DFT results

At the HISS level, WNb<sub>2</sub> (space group No. 2) shows a volume per atom of 17.0 Å³ per atom.
At the PET-MAD-S 1.6+D3(BJ) (machine-learned potential) level, Mg<sub>2</sub>PbSiSb<sub>4</sub> (space group No. 82) ((001) in-plane biaxial strain of +0.8%) shows a volume per atom of 32.8 Å³ per atom.
According to PET-OMat-S (machine-learned potential), Li2RbPSe3S (space group Cm) has a G<sub>Hill</sub> of 11.82 GPa, an isotropic Young's modulus in the Voigt–Reuss–Hill (VRH) scheme of 30.38 GPa, a maximum zone-centre vibrational frequency of the computational cell of 497.9 cm-1, a formation energy referenced to the I-42m phases of Li<sub>2</sub>RbPS<sub>4</sub> and Li<sub>2</sub>RbPSe<sub>4</sub> of 2.674 meV/atom, a Voigt-Reuss-Hill Poisson ratio ν<sub>VRH</sub> of 0.285 and a v<sub>L</sub> (polycrystal) of 3.496 km/s.
At the r2SCAN+D3(BJ)-ATM+SOC level, TaNbMo2 (space group C2/m) shows an electronic density of states near the Fermi level (within about 0.2 eV) of 0.675 states/eV per atom and a mean carrier speed at the Fermi energy of 6.637 10⁵ m/s.
At the DFT-PBEsol level, WMoSi<sub>4</sub>C<sub>6</sub> (space group No. 156) shows an electronic density of states near the Fermi level (within about 0.4 eV) of 0.318 states/eV per atom, a G<sub>Hill</sub> of 130.4 GPa, an isotropic Young's modulus in the Voigt–Reuss–Hill (VRH) scheme of 328.7 GPa, a C11 of 435.7 GPa, a C12 of 135.1 GPa and a C13 of 107.5 GPa.
According to DFT-r2SCAN, YNbO<sub>4</sub> (space group No. 141) ([100]–[001] shear strain: +3%) (remark: without LO-TO splitting) has a maximum zone-center phonon frequency (no LO-TO splitting) of 908 cm-1. Experiment gives unstrained YNbO4 (M fergusonite (monoclinic), C2/c) a highest zone-centre phonon of 832 cm⁻¹ (Raman-active modes only, Raman spectroscopy).
At the rVV10 level, Hf<sub>2</sub>NbS<sub>3</sub>Te<sub>3</sub> (space group No. 156) shows a volume per atom of 25.6 Å³ per atom.
At the SevenNet-l3i5 (machine-learned potential) level, SrAuGa<sub>3</sub> (space group No. 107) shows a volume per atom of 21.9 Å³ per atom.
At the DFT-PBEsol level, Cs2H2FCl3 (space group Fmm2) (-2.4% uniaxial strain along [100]) (remark: without LO-TO splitting) shows a maximum zone-center phonon frequency (no LO-TO splitting) of 2600 cm-1.
According to DFT-PBEsol, Ca<sub>3</sub>ZnO<sub>4</sub> (space group No. 6) (remark: doubtful) has a hole eff. mass (directional harmonic avg.) of 1.577 m_0.
At the MACE-MPA-0 (machine-learned potential) level, L21 ZrPd<sub>2</sub>Al (remark: without LO-TO splitting) shows a maximum zone-center phonon frequency (no LO-TO splitting) of 219 cm-1.
According to DFT-r2SCAN, cristobalite-type PNO (space group No. 24) (under uniaxial strain of +1.6% in the [100] direction, other dimensions fixed) has an ε(0) of 6.0.
According to PET-OMAD-S (machine-learned potential), Ba<sub>2</sub>SrMg<sub>2</sub>Sb<sub>4</sub> (space group No. 12) has a volume per atom of 32.8 Å³ per atom.
According to HISS, CaMn2As2 (space group P-3m1) (+3% biaxial strain in the (0001) plane) (remark: not the ground state; without LO-TO splitting) has a maximum zone-center phonon frequency (no LO-TO splitting) of 215 cm-1.
At the DFT-r2SCAN level, Zr<sub>2</sub>Pt<sub>2</sub>SnSi (space group No. 160) shows a hole eff. mass (directional harmonic avg.) of 0.446 m_0.
According to DFT-r2SCAN, TiPdGe (space group No. 189) ((0001) in-plane biaxial strain of +2.4%) has a lattice parameter along the a axis of 6.751 Å, a lattice parameter c of 3.596 Å, a ρ<sub>calc</sub> of 7.963 g cm⁻³, an average distance from each atom to its closest neighbor of 2.587 Å, a shortest Ge nearest-neighbour distance of 2.514 Å and a maximum first-shell Ge–neighbour separation r<sub>max</sub> of 2.749 Å. Experimentally, unstrained TiPdGe (P-62m) has a = 6.603, c = 3.7 Å (X-ray diffraction).
According to DFT (LDA), LaYAg<sub>2</sub>Te<sub>4</sub> (space group No. 4) has a volume per atom of 29.1 Å³ per atom.
At the DFT-r2SCAN level, TaPd<sub>2</sub> (space group No. 71) ((001) in-plane biaxial strain of +1.2%) shows a lattice parameter along the a axis of 2.908 Å, a unit-cell edge length b of 3.887 Å, a lattice parameter c of 8.358 Å, a ρ<sub>calc</sub> of 13.84 g cm⁻³, an average distance from each atom to its closest neighbor of 2.777 Å and a shortest Ta nearest-neighbour distance of 2.794 Å. As measured, TaPd2 (Immm) has a = 2.896, b = 3.79, c = 8.397 Å (diffraction, on the paper's own axes).
At the DFT-HSE06 level, hcp Ni (space group P63/mmc) (+1.5% shear strain between [1-100] and [11-20]) (remark: doubtful: the cell isn't fully relaxed) shows a total magnetic moment per atom of 0.94 μB per atom. Experimentally, unstrained Ni (Fm-3m) has a saturation moment per atom of 0.616 μB (near 0 K).
At the DFT-PBEsol level, Fe3PtNi2 (space group Cmmm) shows a v<sub>L</sub> (polycrystal) of 5.643 km/s, an aggregate shear-wave velocity V<sub>S</sub> of 3.041 km/s and a Θ<sub>D</sub> (elastic) of 445.3 K.
According to DFT-r2SCAN, CdBe<sub>2</sub>S<sub>2</sub>Se (space group No. 44) has a maximum first-shell Se–neighbour separation r<sub>max</sub> of 2.240 Å.
At the B1WC level, cubic CaSiO<sub>3</sub> perovskite (space group No. 221) ((110) in-plane biaxial strain of +3%) shows a lowest zone-center optical phonon frequency (negative if imaginary) of 172.1 cm-1.
According to DFT-HSE06, cubic KTaO<sub>3</sub> (uniaxially strained by +1% along [111]) has a calculated minimum vertical band gap of 4.115 eV, an energy relative to the unstrained structure of 1.001 meV/atom and an applied uniaxial stress (σ > 0 for tension) of 2.796 GPa. In experiments on unstrained KTaO3 (Pm-3m), the smallest direct gap is 4.35 eV (single crystal, spectroscopic ellipsometry).
At the DFT-HSE06 level, SiN<sub>2</sub> (space group No. 205) shows a calculated minimum vertical band gap of 7.334 eV.